Computed values

Mg$_2$ErCa [Fm$\bar{3}$m, No. 225] was studied in DFT (r2SCAN), where its K$_0$ equals 37 GPa.
Within DFT (r2SCAN), Heusler SnCuRh$_2$ is found to have a K$_0$ of 200 GPa.
In the lab, Sb2O3 (Pccn) shows a bulk modulus of 27 GPa (powder, high-pressure X-ray diffraction). Within r2SCAN+rVV10, orthorhombic Sb$_2$O$_3$ [Pccn, No. 56] is found to have a K$_0$ of 33 GPa.
Within DFT (r2SCAN), Ca$_2$OF$_2$ [P$\bar{3}$m1, No. 164] is found to have a K$_0$ of 94 GPa.
Within r2SCAN+rVV10, OsReTiSb [P4/nmm, No. 129] is found to have a K$_0$ of 256 GPa.
Within DFT (r2SCAN), BeNa$_{24}$Te$_7$F$_{12}$ [P3m1, No. 156] is found to have a K$_0$ of 34 GPa.
Within r2SCAN+rVV10, LaIO$_4$ [C222$_1$, No. 20] is found to have a K$_0$ of 57 GPa.
Within DFT (r2SCAN), CoZrC$_2$ [Amm2, No. 38] is found to have a K$_0$ of 237 GPa.